First-principles data

Within revTPSS, ZrSiC2 (space group P3m1) is found to have a m_h* (harmonic average over directions) of 0.282 m0.
Mn2NiIn3 (space group P4/mmm) was studied in DFT (PBEsol), where its calculated E_g equals 0.00 eV.
monoclinic CoPtNi4 (space group C2/m, no. 12) was studied in DFT (PBEsol), where its theoretical density equals 12.02 g/cm^3, its average nearest-neighbour interatomic distance equals 2.461 Å, its a equals 7.925 Å, its b lattice parameter equals 3.555 Å, its unit-cell parameter c equals 5.056 Å and its conventional-cell β equals 108.5 degrees.
trigonal ScHfTaO6 (space group P-31c, no. 163) was studied in DFT (r2SCAN), where its enthalpy of formation equals -3.54 eV atom⁻¹.
Within rVV10, C12H16ZnN2S8 (space group C2/m) is found to have a theoretical density of 1.646 g/cm^3, an average nearest-neighbour interatomic distance of 1.317 Å, an a of 15.97 Å, a b lattice parameter of 7.675 Å, a unit-cell parameter c of 9.665 Å and a conventional-cell β of 119.7 degrees.
Within MS-B86bl, As2S3 (space group P-1) (+0.5% uniaxial strain along [010]) is found to have a calculated E_g (direct) of 2.523 eV. Experimentally, unstrained As2S3 (phase not stated) has a smallest direct gap of 2.9 eV (single crystal, 10 K, strong direct-transition edge, optical absorption).
Within hybrid DFT (HSE06), monoclinic TaNbVWTe8 (space group Cm, no. 8) is found to have a magnetic moment per atom of 0.11 μ_B/atom.
Within HSEsol, orthorhombic Ni3Cu (space group Pmm2, no. 25) is found to have a density of states within about 0.2 eV of the Fermi energy of 0.339 states/eV per atom, a near-E_F spin polarization of -31.15 % and a maximum spin magnetic moment on a single atom of 0.858 μB.
half-Heusler UPtSn was studied in DFT (PBEsol), where its bulk modulus K equals 127 GPa.
orthorhombic CsKAs3 (space group Fmmm, no. 69) was studied in MS-PBEl, where its calculated E_g (direct) equals 0.690 eV.
Within DFT (PBEsol), tetragonal Zr4FeIr3 (space group I4/mmm, no. 139) is found to have a bulk modulus K of 190 GPa.
orthorhombic LaY2RhPd2Al3 (space group Amm2, no. 38) (uniaxial strain ε = -3% along [001]) was studied in DFT (PBEsol), where its average volume per atom equals 19.6 Å³/atom.
Within RPA@r2SCAN, monoclinic CaSF (space group C2/m, no. 12) is found to have an enthalpy of formation of -2.78 eV atom⁻¹.
Within hybrid DFT (HSE06), monoclinic Cd2Pb2Sb3P (space group C2, no. 5) (remark: doubtful: it includes the strain energy of another functional's geometry) is found to have an enthalpy of formation of 0.03 eV atom⁻¹.
PtNiF2 (space group R-3m) was studied in mBEEF, where its magnetic moment per atom equals 0.50 μ_B/atom.
tetragonal ordered InP0.5Sb0.5 (space group P-4m2, no. 115) (under an applied pressure of 1.5 GPa) was studied in DFT-LDA, where its calculated E_g equals 0.00 eV.
rhombohedral V2WCr2 (space group R-3m, no. 166) was studied in PET-OMat-S (machine-learned potential) (remark: without LO-TO splitting), where its highest Γ-point phonon frequency equals 293 cm^-1.
Within HSE06+D3, monoclinic C3H3BrN2O3 (space group P21/m, no. 11) (biaxial ε_∥ = +1%, (100) plane) is found to have a calculated E_g of 4.33 eV.
Within v2-sregTM, CsCl-type CaHg is found to have a density of states within about 0.2 eV of the Fermi energy of 0.572 states/eV per atom and a mean Fermi velocity ⟨v_F⟩ of 7.879 10⁵ m/s.
Zr2CuAs2 (space group P63/mmc) was studied in MS-PBEl, where its enthalpy of formation equals -0.86 eV atom⁻¹.
Within hybrid DFT (HSE06), triclinic Ga3AlP2SbAs (space group P1, no. 1) (under an applied pressure of 4 GPa) is found to have a calculated E_g of 1.13 eV.
Within DFT (r2SCAN), monoclinic Cs3RhF6 (space group C2/m, no. 12) (uniaxial strain ε = +1% along [010]) is found to have a longest Rh bond length in the first coordination shell of 1.995 Å and a mean lateral strain ε_lat of -0.366 %.
Within DFT-LDA, Ca3Ag2Sn2As4 (space group P-3m1) (+1% biaxial strain in the (0001) plane, other dimensions held) is found to have a density of states within about 0.4 eV of the Fermi energy of 0.155 states/eV per atom.
hexagonal CaPdO3 (space group P63/mmc, no. 194) (under an applied pressure of 4 GPa) was studied in mBJ, where its electron effective mass m* equals 1.20 m0.
trigonal NbVI6 (space group P-31m, no. 162) was studied in DFT (r2SCAN), where its maximum spin magnetic moment on a single atom equals 2.459 μB.
Within SevenNet-l3i5 (machine-learned potential), rhombohedral Mg3Al2S5Se (space group R3, no. 146) is found to have a lowest zone-center optical phonon frequency (negative if imaginary) of 71.26 cm^-1.
stillwellite-type CaBPO5 was studied in DFT (r2SCAN), where its onset of the high-absorption region (α ≥ 10/μm) equals 7.929 eV, its spectral reflectance at 589 nm equals 6.447 %, its index of refraction n for 589 nm light equals 1.681, its k (589 nm) equals 0.000, its index of refraction n for 193 nm light equals 1.877 and its k (193 nm) equals 0.000.
trigonal RbMgCrCl6 (space group P312, no. 149) (ferromagnetic (0001) planes stacked antiferromagnetically) was studied in DFT (r2SCAN), where its average volume per atom equals 28.2 Å³/atom.
Within DFT (PBEsol), B1 YN (biaxial ε_∥ = -1.6%, (110) plane) is found to have a ΔE vs. the undeformed cell of 9.060 meV/atom and an avg. in-plane stress (+ = tension) of -6.423 GPa.
triclinic C8H10N14O4 (space group P-1, no. 2) (biaxial ε_∥ = -1%, (001) plane) was studied in HSE06+D3, where its average volume per atom equals 9.8 Å³/atom. When unstrained C8H10N14O4 (P-1) is measured, the volume is 9.96 Å³/atom (150 K, diffraction).
orthorhombic ordered In0.75Ga0.25As (space group Amm2, no. 38) (biaxial ε_∥ = +3%, (001) plane) was studied in PET-MAD-S 1.6 (machine-learned potential), where its ΔE vs. the undeformed cell equals 13.89 meV/atom and its avg. in-plane stress (+ = tension) equals 2.561 GPa.
cubic LiTaRuSi (space group F-43m, no. 216) was studied in r2SCAN0, where its calculated E_g equals 1.92 eV.